1. high-temperature germanium(IV) selenide: r2SCAN+rVV10 formation energy per atom -0.29 eV per atom [expt.: formation enthalpy = -102 kJ/mol, or -0.353 eV per atom (by combustion calorimetry in fluorine)]
2. Y7Bi3O10Cl10 (space group Pm): r2SCAN formation energy per atom -2.83 eV per atom
3. SrPt2O5 (space group P42/mnm): r2SCAN formation energy per atom -1.25 eV per atom
4. Na4Sn2Si3O12 (space group R-3c): r2SCAN formation energy per atom -2.44 eV per atom
5. antiperovskite Co3InN: r2SCAN formation energy per atom 0.00 eV per atom
6. Co2NiSi6 (space group Immm): r2SCAN formation energy per atom -0.43 eV per atom
7. BaCo2Si2 (space group I4/mmm): r2SCAN formation energy per atom -0.41 eV per atom
8. MnSi62S (space group R3m): r2SCAN formation energy per atom 0.02 eV per atom
9. ZnTe (space group Pa-3): r2SCAN+rVV10 formation energy per atom -0.43 eV per atom [expt.: ZnTe (zincblende, F-43m): formation enthalpy = -119.2 kJ/mol, or -0.6177 eV/atom (298 K)]
10. BaLa6Hf14N21 (space group P-3): r2SCAN formation energy per atom -1.80 eV per atom
11. Mn11CoP23N (space group P1): r2SCAN formation energy per atom -0.37 eV per atom
12. Cs2BaSiO4 (space group P21/c): r2SCAN formation energy per atom -2.63 eV per atom